DFT (LDA) gives carbon dioxide in P42/mnm, #136 (under an applied pressure of 2 GPa) a volume of 11.1 Å³ per atom. Experiment gives CO2 (Pa-3) at ambient pressure a volume of 14.82 Å³/atom (150 K, diffraction).
SOGGA11 gives Zr2AgNi3In2 in P-4m2 (+1.5% uniaxial strain along [001]) a volume of 17.5 Å³ per atom.
DFT-PBEsol predicts that MoPdSe4 in P21/c, #14 has a volume of 19.0 Å³ per atom.
SOGGA predicts that SrAg3 in Pmmn, #59 has a volume of 23.1 Å³ per atom.
MACE-MPA-0 (machine-learned potential) predicts that V3NiN in Pm-3m, #221 has a volume of 11.6 Å³ per atom.
DFT-PBEsol gives Sr5LaN4 in C2/m, #12 (biaxially strained by -0.5% in the (100) plane) a volume of 23.2 Å³ per atom.
DFT-r2SCAN predicts that Nb5Mn4Ru in P4/mmm (+2% biaxial strain in the (001) plane) has a volume of 14.9 Å³ per atom.
DFT-r2SCAN predicts that In2Sb2Al3As7 in R3m has a volume of 27.5 Å³ per atom.
PET-OMat-S (machine-learned potential) gives MoCoNi2Si5 in Imm2, #44 a volume of 13.6 Å³ per atom.
DFT-PBEsol gives Sr4Sn3O10 in I4/mmm, #139 (biaxially strained by +1.6% in the (100) plane) a volume of 14.3 Å³ per atom.
PET-OMat-S (machine-learned potential) predicts that Rb2AgF5 in P4/mmm (-1% uniaxial strain along [100]) has a volume of 20.9 Å³ per atom.
rMS-RPBEl gives ordered InP0.4Sb0.6 in Imm2, #44 a volume of 31.6 Å³ per atom.
DFT-r2SCAN gives Cu4ZnGe in P-1 a volume of 12.5 Å³ per atom.
rev-vdW-DF2 predicts that LuHBrI in P-3m1, #164 (P-3m1 chemical order, 10% hetero-pairs) has a volume of 23.0 Å³ per atom.
PET-OMat-S (machine-learned potential) predicts that Ca2RuPdZn in Imm2 has a volume of 21.2 Å³ per atom.
MACE-MPA-0 (machine-learned potential) predicts that Zr2NbSi2 in P4/mbm has a volume of 17.7 Å³ per atom.